Formula  Space group  Case  Theory  Remark  Calculated band gap E_g [eV]  measured
cubic strontium titanium trioxide  Pm-3m  initial space group: Pm-3m  GW (G0W0@PBE)  -  3.30  band gap 3.25 eV (perovskite, ellipsometry)
ordered Hf0.8Ti0.2Se2  -  ultrathin sheet  LAK  -  0.60  -
Ge2SbGaTe5  P3m1  P3m1 order with 10% unlike pairs  LDA (VWN)  -  0.00  -
alpha-disodium carbonate  -  +3% (0001) biaxial strain  DFT (PBE)  -  3.19  -
AlGaO3  Cm  -4.5% (001) biaxial strain  DFT (PBE)  -  3.60  AlGaO3 (alloy, R-3c): band gap 6.45 eV (film, XPS energy-loss onset)
GeSi2  Imma  -  PBE+SOC  -  0.47  -
L12 PtAu3  Pm-3m  +0.5% uniaxial strain along [111]  DFT (PBEsol)  -  0.00  -
PtGeSeTe  P4/mmm  -  HSE06 hybrid DFT  -  0.00  -
Sc5SbSe2Te7  P3m1  -  HSEsol  -  0.15  -
CrNbS4  P-6m2  +1.2% biaxial strain in the (0001) plane  rVV10  doubtful  0.00  -
ordered HgS0.375Se0.375Te0.25  P3m1  -  DFT (PBE)  -  0.00  -
SnMn3N  P-4m2  -  DFT (PBEsol)  -  0.00  -